Computed values

compound, space group, case, functional, remark, top zone-centre optical mode [1/cm], expt.
tetragonal TiNiPd2, "P4/mmm, #123", at 9 GPa, HSE06, without LO-TO splitting, 254, -
Pb2MgSnTe4, R3m, -2% biaxial strain in the (11-20) plane, HSE06, without LO-TO splitting, 216, -
In4GaAs3Sb2, R3m, at 6 GPa, N12, without LO-TO splitting, 243, -
orthorhombic ordered In0.8Ga0.2P0.8Sb0.2, "Imm2, #44", at 3 GPa, GFN1-xTB (tight binding), without LO-TO splitting, 377, -
rhombohedral CsAu2RhCl6, "R-3, #148", at 6 GPa, SevenNet-0 (machine-learned potential), without LO-TO splitting, 321, -
stannite-type copper zinc silicon sulfide, -, -, PET-OMAD-S (machine-learned potential), without LO-TO splitting, 497, -
rhombohedral IrCo3GeSi3, "R3, #146", -, PET-OMat-S (machine-learned potential), without LO-TO splitting, 393, -
rhombohedral NaLaTe2, "R3m, #160", -, PET-MAD-S 1.6 (machine-learned potential), without LO-TO splitting, 154, -
monoclinic IrN2 (iridium pernitride), "P21/c, #14", -, PET-OMat-S (machine-learned potential), without LO-TO splitting, 839, -
hexagonal TiNbSiC, "P-6m2, #187", -, GGA-PBEsol, without LO-TO splitting, 645, -
cubic Co3Ge, "Pm-3m, #221", -, SevenNet-0 (machine-learned potential), without LO-TO splitting, 231, -
Cu3SbS4, P-43m, +1.2% uniaxial strain along [111], PET-OMat-S (machine-learned potential), without LO-TO splitting, 288, "Cu3SbS4 (I-42m): highest zone-centre phonon = 344 cm⁻¹ (film, Raman)"
rhombohedral TiSi6C7, "R3m, #160", -, r²SCAN, without LO-TO splitting, 931, -
trigonal CsNaCrCl6, "P312, #149", -, r²SCAN, without LO-TO splitting, 333, -
tetragonal La3AuGa2, "P4/mmm, #123", "-2.25% equibiaxial strain in (001), other strain components zero", r²SCAN, without LO-TO splitting, 143, -
rhombohedral ordered Hg0.4Zn0.6Se0.8Te0.2, "R3m, #160", biaxially strained by +0.5% in the (0001) plane, SevenNet-l3i5+D3(BJ) (machine-learned potential), without LO-TO splitting, 214, -